Computed values

Compound	Symmetry	Case	Theory	Remark	Mean atomic volume [A^3/atom]	experimental value
AuZn₅	P2₁/m, no. 11	-1.5% biaxial strain in the (010) plane	PET-OMat-S (machine-learned potential)	-	16	-
Co₃CuAl₄	P2/m, no. 10	+2.4% uniaxial strain along [001]	r²SCAN	-	12	-
In₂SnS₅	P1, no. 1	-	HSE06	-	31	-
Ba₂PdLi₃Ga₄	P4̄m2, no. 115	-	r²SCAN	-	23	-
Mn₅Ni	Amm2, no. 38	-	MEAM (force field)	-	12	-
Ta₂MoRu₈Ni	P3m1, no. 156	-	PBEsol	-	14	-
PbSnTe2	P4/mmm	-	PBEsol	-	32	-
V₃WCN₂	Imm2, no. 44	-1.2% biaxial strain in the (010) plane	PBEsol	-	10	-
Mg₅Zr₃	I4/mmm, no. 139	-	PBEsol	-	22	-
Zr₂TeSe	Pmc2₁, no. 26	-	r²SCAN	-	23	-
FePt₃	P4/mmm, no. 123	-	PET-OMat-S (machine-learned potential)	not the ground state	14	FePt3 (Pm-3m): volume 14.42 Å³/atom (diffraction)
RbCuScF6	P312	-	MS-B86bl	-	19	-
Ta₂Co₃Ag₂	R3m, no. 160	-	EAM (force field)	-	15	-
W₂Mo₂CrN₅	P3m1, no. 156	-0.75% uniaxial strain along [0001]	PBEsol	-	10	-
β1-Ni₃Si	-	-1% biaxial strain in the (110) plane	MS2	-	10	-
FeCoGa	I4mm	-	r²SCAN	doubtful	12	-